Computed values

We ran WC on Ca3Hf2O7 (I4/mmm) and found that its theoretical smallest direct gap is 3.755 eV.

We ran hybrid DFT (HSE06) on HgMg₂O₃ (Pmmm) (remark: doubtful) and found that its theoretical smallest direct gap is 1.304 eV.

We ran rev-vdW-DF2 on Ga5P2As2Sb (Imm2) and found that its theoretical smallest direct gap is 0.212 eV.

We ran B3LYP+SOC on ZnSr₂O₂Br₂ (C2/m) ((100) in-plane biaxial strain of +1%) and found that its theoretical smallest direct gap is 5.416 eV.

We ran AM05 on ordered MgS₀.₅Te₀.₅ (R3m) ((0001) in-plane biaxial strain of +1.5%) and found that its theoretical smallest direct gap is 1.609 eV.

When AlCu₂BS₄ (I4̄) ((001) in-plane biaxial strain of +1.6%) is calculated with hybrid DFT (HSE06), the theoretical smallest direct gap is 2.941 eV, the energy relative to the unstrained cell is 2.978 meV/atom and the mean in-plane stress, positive in tension is 1.780 GPa.

When C₃BrN (P2₁/m) (at 1 gigapascals) is calculated with HSE06+D3, the theoretical smallest direct gap is 4.743 eV.

When Se (P3₂21) is calculated with HSE06+D3, the theoretical smallest direct gap is 2.350 eV. In experiments on Se (β, P21/c), the band gap is 1.74 eV.

We ran rVV10 on bismuthinite (Bi₂S₃) (+1.5% (100) biaxial strain, out-of-plane dimension fixed) and found that its theoretical smallest direct gap is 1.272 eV. Experiment gives Bi2S3 (Pnma) a smallest direct gap of 1.7 eV (electrodeposited film).

When As₂Se₃ (P3̄m1) is calculated with r2SCAN+D3(BJ), the theoretical smallest direct gap is 0.674 eV. As measured, As2Se3 (phase not stated) has a smallest direct gap of 2.2 eV (single crystal, optical absorption and photoconduction).

We ran hybrid DFT (HSE06) on AlInO₃ (R3c) and found that its theoretical smallest direct gap is 4.191 eV and its hole mass (harmonic mean over directions) is 2.768 m_e.

When AlZnPSe (R3m) is calculated with r2SCAN0, the theoretical smallest direct gap is 4.141 eV.

When HfSSe (P3m1) ((0001) in-plane biaxial strain of -2.4%) is calculated with HSE06+D3(BJ), the theoretical smallest direct gap is 1.619 eV, the energy relative to the unstrained cell is 14.81 meV/atom and the mean in-plane stress, positive in tension is -4.498 GPa.

When cubic CaTiO3 (Pm-3m) is calculated with LDA (VWN), the theoretical smallest direct gap is 2.273 eV. Measurements on CaTiO3 (orthorhombic perovskite, Pnma) find a smallest direct gap of 3.5 eV (Gamma-Gamma, approximate).

When TlYGeI₆ (P312) is calculated with DFT (LDA), the theoretical smallest direct gap is 2.647 eV.

We ran hybrid DFT (HSE06) on anti-K2NiF4-type Bi₂Ca₄O and found that its theoretical smallest direct gap is 1.772 eV.

When ordered Ga₀.₅Al₀.₅Te₀.₁₂₅Se₀.₈₇₅ (P3m1) (-2% [112̄0] uniaxial strain) is calculated with DFT (LDA), the theoretical smallest direct gap is 0.719 eV.

We ran hybrid DFT (HSE06) on M'-LuTaO4 (P2/c) (on the lattice of InTaO4) and found that its theoretical smallest direct gap is 6.039 eV.

We ran DFT (LDA) on BaSeSO₆ (R3) ((0001) in-plane biaxial strain of +0.8%) and found that its theoretical smallest direct gap is 3.936 eV.

We ran hybrid DFT (HSE06) on Al₆P₂As₃Sb (Pmm2) and found that its theoretical smallest direct gap is 1.288 eV.

When N₂O (Pnma) (at 4 gigapascals) is calculated with GW (G0W0 from PBEsol), the theoretical smallest direct gap is 9.913 eV.

When CsKH2I4 (I422) (at 2 GPa) is calculated with hybrid DFT (HSE06), the theoretical smallest direct gap is 4.726 eV.

We ran hybrid DFT (HSE06) on Bi₂SiO₅ (Cmc2₁) (-2% [100] uniaxial strain) and found that its theoretical smallest direct gap is 3.901 eV.

We ran WC on K2CaCl4 (C2/m) and found that its theoretical smallest direct gap is 5.074 eV.

We ran DFT (PBEsol) on 4H-SiC ((101̄0) in-plane biaxial strain of +0.5%) and found that its theoretical smallest direct gap is 3.205 eV. In experiments on unstrained SiC (cubic, F-43m), the smallest direct gap is 6.0 eV (300 K).

We ran DFT (LDA) on TlGaSSe (C2/m) and found that its theoretical smallest direct gap is 0.682 eV.

When BaHgSe2 (Amm2) (+1% uniaxial strain along [100]) is calculated with hybrid DFT (HSE06), the theoretical smallest direct gap is 2.039 eV. In the lab, unstrained BaHgSe2 (Pmc21) shows a band gap of 1.56 eV (optical diffuse reflectance spectroscopy).

When Au₂ThCs₂Se₄ (C2/m) is calculated with r2SCANh, the theoretical smallest direct gap is 2.234 eV.

We ran hybrid DFT (HSE06) on CuInSe2 (P-4m2) (+3% biaxial strain in the (001) plane) and found that its theoretical smallest direct gap is 0.471 eV. In experiments on unstrained CuInSe2 (chalcopyrite, I-42d), the band gap is 1.04 eV.

When ordered Mg₀.₂₅Cd₀.₂₅Zn₀.₅Te (R3m) is calculated with DFT (r2SCAN), the theoretical smallest direct gap is 1.593 eV.

When beta-GaSe (P6₃/mmc) ((101̄0) in-plane biaxial strain of -1%) is calculated with HSE06+D3, the theoretical smallest direct gap is 1.951 eV. Experiment gives unstrained GaSe (P63/mmc) a smallest direct gap of 1.97 eV (powder, diffuse reflectance).

When AgRhS2 (R-3m) (on the lattice of AuRhS2) is calculated with r2SCAN-L, the theoretical smallest direct gap is 1.133 eV.